Simulation summary

compound  space group  system  method  remark  result  observed
CoNi2Cu2  No. 166  -0.5% isotropic strain within the (10-10) plane  DFT (PBEsol)  -  lattice constant a 2.475 Å; lattice constant c 30.28 Å; density 9.450 g/cm³; mean distance to the nearest neighbour 2.439 Å; shortest distance from Co to its first shell of neighbours 2.426 Å; longest distance from Co to its first shell of neighbours 2.475 Å  -
InScGaAlO6  R3  -  AM05  doubtful  hole mass (harmonic mean over directions) 7.180 m_e  -
In6PAs5  Pm  +3% shear strain between [001] and [100]  r2SCAN meta-GGA  -  mean distance to the nearest neighbour 2.615 Å; shortest distance from As to its first shell of neighbours 2.632 Å; longest distance from As to its first shell of neighbours 2.665 Å  -
InGaNAs  No. 24  -  PBE+D3(BJ)  without LO-TO splitting  top optical phonon 497 cm⁻¹  -
theta-tantalum(III) nitride  -  -  optB86b-vdW  -  energy of formation -1.4 eV per atom  TaN (phase not stated): formation enthalpy = -58.2 kcal/mol (298 K)
In2BPAs2  No. 119  -  DFT (PBE)  -  bulk modulus 67 GPa  -
AgCu2Sn  No. 38  +1.5% isotropic strain within the (100) plane  PW91  -  calculated band gap 0.0 eV  -
HfCo5NiGe6  No. 35  under 5 GPa pressure  vdW-DF-cx  -  net moment 0.0 μB per atom  -
WMoS3Se  No. 156  -1.6% isotropic strain within the (0001) plane  GFN1-xTB (tight binding)  doubtful: it relaxed to a cell whose proportions differ from the given one's by over 8%  volume 17 Å³ per atom  -
Sc3InGaN5  R3m  -  DFT-LDA  -  volume 11 Å³ per atom  -
orthorhombic tridymite (silicon(IV) oxide)  No. 20  +0.75% isotropic strain within the (001) plane  HSE06@PBE  -  calculated smallest direct gap 7.392 eV  unstrained SiO2 (P42/mnm): optical gap = 8.75 eV (single crystal, 290 K, optical absorption threshold)
Sc2LuAlO6  No. 187  uniaxial strain ∥ [0001]: -3%  PET-OMat-S (machine-learned potential)  -  volume 12 Å³ per atom  -